Within PBE, Li2Fe2PAs in P4mm (spins ferromagnetic) is found to have a magnetization M of 0.06 μ_B/atom.

SnSi6C7 in R3m, #160 was studied in LDA, where its calculated smallest direct gap equals 2.334 eV.

Within LDA, tetragonal tungsten trioxide in P4/nmm, #129 (biaxially strained by +0.8% in the (001) plane) is found to have a calculated bandgap of 0.53 eV. Experimentally, WO3 (P21/c) has a band gap of 2.8 eV (n-type).

Within WC, cubic perovskite potassium germanium iodide (remark: doubtful: the gap is so narrow that the bands may be inverted) is found to have a direction-averaged hole mass mh (harmonic mean) of 0.027 m_e.

Within PBE, hexagonal cadmium sulfide (biaxially strained by -0.8% in the (0001) plane) is found to have a strain perpendicular to the (0001) plane of 0.693 %.

Within PBE, YIn2N3 in P-3m1, #164 (keeping the YSc2N3 lattice) is found to have a VRH shear modulus G of 111.2 GPa, a Hill Young's modulus EH of 286.1 GPa, an elastic stiffness constant C11 of 395.7 GPa, an elastic stiffness constant C12 of 152.3 GPa and an elastic stiffness constant C13 of 134.3 GPa.

Ge5STe4 in Cm (-1.2% biaxial strain in the (001) plane) was studied in PBEsol, where its calculated smallest direct gap equals 0.372 eV.

SrAl2HfO6 in P4/mmm was studied in PBE (remark: doubtful: it includes the strain energy of another functional's geometry), where its formation enthalpy equals -2.91 eV atom⁻¹.

Within PBEsol, Cu2InScO4 in P312, #149 is found to have a CBM effective mass of 0.59 m_e.

Within PBE, In2AlN3 in Cmc21, #36 is found to have a calculated smallest direct gap of 0.880 eV.

Ge2Bi2Te5 in Cm (-0.8% biaxial strain in the (001) plane) was studied in PET-OMat-S (machine-learned potential), where its volume equals 33.8 A^3/atom.

Within PET-OMAD-S (machine-learned potential), In5ScN6 in Cm, #8 (remark: without LO-TO splitting) is found to have an ω_max(Γ) of 596 cm-1.

Within PBE+U, MgMn2F8 in I422, #97 is found to have a formation enthalpy of -2.96 eV atom⁻¹.

Within r²SCAN, RbHg2AsSe in I-4m2, #119 is found to have a mass density of 6.228 g/cc, an average nearest-neighbor distance of 2.781 Å, a lattice parameter along the a axis of 4.745 Å, a c-axis length of 15.17 Å and a mean Hg-site bond distance (CN = 3) of 2.639 Å.

Within PBEsol, Ba2ZrTiO6 in P4/mmm (at 4 GPa) is found to have a calculated bandgap of 2.19 eV. As measured, Ba2ZrTiO6 (alloy, Pm-3m) at ambient pressure has a band gap of 3.3 eV (diffuse reflectance).

Ga3Al4P2As5 in Cm, #8 (biaxially strained by -3% in the (010) plane) was studied in PBE, where its calculated bandgap equals 0.93 eV.

Li2MnCoP2 in P-4m2, #115 was studied in PBE, where its bulk modulus K equals 78 GPa.

Within PBE, CrFeGa2 in P4/mmm (+0.8% uniaxial strain along [110]) is found to have a lattice parameter along the a axis of 2.994 Å, a c-axis length of 5.991 Å, a mass density of 7.647 g/cc, an average nearest-neighbor distance of 2.551 Å, a shortest Cr–neighbor distance in the first coordination shell of 2.666 Å and a first-shell Cr bond distance (max.) of 2.995 Å.

Within PET-OMat-S (machine-learned potential), Y2BiAlO6 in Fm-3m, #225 is found to have a lowest Γ-point phonon frequency excluding acoustic modes (imaginary reported as negative) of -325.1 cm-1.

A 2D form of Cu2WS2Se2 (biaxially strained in plane by +1.6%) was studied in LDA, where its calculated smallest direct gap equals 1.712 eV.

CuNi4FeS8 in F-43m, #216 (ε_[111] = +2%, uniaxial) was studied in PBEsol, where its D(E) averaged from about 0.4 eV below to about 0.4 eV above EF equals 0.587 states/eV per atom, its total energy per atom referenced to zero strain equals 2.066 meV per atom and its stress along the uniaxial loading direction (positive for tension) equals 2.278 GPa.

niobium nitride in Fm-3m, #225 (keeping the HfN lattice) was studied in PBE (remark: without LO-TO splitting), where its ω_max(Γ) equals 271 cm-1.

Ga3AlP4 in Pmm2 (+3.38% shear strain between [100] and [010]) was studied in GW (G0W0 from PBE), where its calculated bandgap equals 2.00 eV.

Within PBEsol, NaLiFe2F6 in Amm2 is found to have a first-shell Fe bond distance (max.) of 2.072 Å.